Calculated properties

## In5GaP4As2 [P3m1, no. 156]
PET-MAD-S 1.6 (machine-learned potential) results
remark: without LO-TO splitting
maximum zone-center phonon frequency (no LO-TO splitting): 354 cm-1

## SrPdSb [P-6m2], +2% uniaxial strain along [1-100]
r2SCAN meta-GGA results
remark: without LO-TO splitting
maximum zone-center phonon frequency (no LO-TO splitting): 187 cm-1

## ZnTiF6 [C2/m]
PET-MAD-S 1.6 (machine-learned potential) results
remark: without LO-TO splitting
maximum zone-center phonon frequency (no LO-TO splitting): 654 cm-1

## CsPbCO3F [P-6m2, no. 187]
DFT (PBEsol) results
remark: without LO-TO splitting
maximum zone-center phonon frequency (no LO-TO splitting): 1411 cm-1
lab value: highest zone-centre phonon 1407 cm⁻¹ (vibrational spectroscopy)